Crystal  Symmetry  System  measured  Theory  Remark  Result
PbSnSSe  Pm  -  -  HISS  -  calculated widest gap near the Fermi level 1.194 eV; calculated gap between filled and empty levels 1.194 eV
InGaAl4As6  Cm  -  -  HISS  -  calculated widest gap near the Fermi level 2.219 eV; calculated gap between filled and empty levels 2.219 eV
GdH2O2Cl  P21/m  -  -  DD-r2SCANH  -  calculated widest gap near the Fermi level 7.236 eV; calculated gap between filled and empty levels 7.236 eV; largest spin moment on one atom 6.970 μB
Ga₂Ge₂O₇  P2₁/c  -  -  DD-RSH-CAM  -  calculated widest gap near the Fermi level 6.587 eV; calculated gap between filled and empty levels 6.587 eV
LaCN2F  Cmcm  As substituting for N, 1 in 20  -  DD-RSH-CAM  -  calculated widest gap near the Fermi level 4.147 eV; calculated gap between filled and empty levels 4.147 eV
Ag₂VPO₆  C2/m  hafnium atom occupying a vanadium lattice site, 1 in 4  -  r2SCAN meta-GGA  -  calculated widest gap near the Fermi level 1.118 eV; calculated gap between filled and empty levels 0.122 eV
SrGaF₅  C2/c  oxygen atom occupying a fluorine lattice site (site 3 of 3), 1 in 20  -  r2SCAN+D3(BJ)  -  calculated widest gap near the Fermi level 3.158 eV; calculated gap between filled and empty levels 2.099 eV
ordered Si₀.₅Ge₂.₅N₄  Pm  neutral silicon-on-germanium antisite (site 2 of 5), 28-atom cell  -  HSE06 hybrid DFT  -  calculated widest gap near the Fermi level 4.147 eV; calculated gap between filled and empty levels 4.147 eV
tetragonal zircon BiVO₄  -  cobalt atom occupying a bismuth lattice site, 1 in 8  -  RS-DDH  -  calculated widest gap near the Fermi level 2.583 eV; calculated gap between filled and empty levels 2.583 eV; net spin moment of the cell 4 μB; largest spin moment on one atom 3.131 μB
Na₆OTe₂  P3̄m1  neutral interstitial oxygen, 27-atom cell  -  HSE06 hybrid DFT  -  calculated widest gap near the Fermi level 2.480 eV; calculated gap between filled and empty levels 2.480 eV
Fr₂ThAt₆  Fm3̄m  iodine atom occupying an astatine lattice site, 1 in 24  -  HSE06 hybrid DFT  -  calculated widest gap near the Fermi level 3.557 eV; calculated gap between filled and empty levels 3.557 eV
Cs₂LiBiCl₆  Fm3̄m  zirconium atom occupying a bismuth lattice site, 1 in 4  -  HSE06 hybrid DFT  -  calculated widest gap near the Fermi level 3.248 eV; calculated gap between filled and empty levels 1.355 eV; net spin moment of the cell 1 μB; largest spin moment on one atom 0.719 μB
kesterite Cu₂ZnSnSe₄  I4̄  -  band gap 1.0 eV  B1WC  doubtful  calculated widest gap near the Fermi level 0.656 eV
Cd₄Zn₂SeTe₅  P1  gallium atom occupying a cadmium lattice site (site 3 of 4), 1 in 8  -  DD-r2SCANH  doubtful: a missing or small moment may come from starting with too little spin, or none  calculated widest gap near the Fermi level 0.654 eV; net spin moment of the cell 0.000 μB; largest spin moment on one atom 0.000 μB
ordered Hf₀.₈Zr₀.₂S₂  P3̄m1  lutetium atom occupying a hafnium lattice site (site 1 of 2), 1 in 12  -  vdW-DF-C09  -  calculated widest gap near the Fermi level 0.276 eV; calculated gap between filled and empty levels 0.000 eV
minium (Pb₃O₄)  -  niobium atom occupying a lead lattice site (6-fold site), 1 in 12  undoped Pb3O4 (red lead, P42/mbc): band gap 2.14 eV  MS1  doubtful  calculated widest gap near the Fermi level 0.352 eV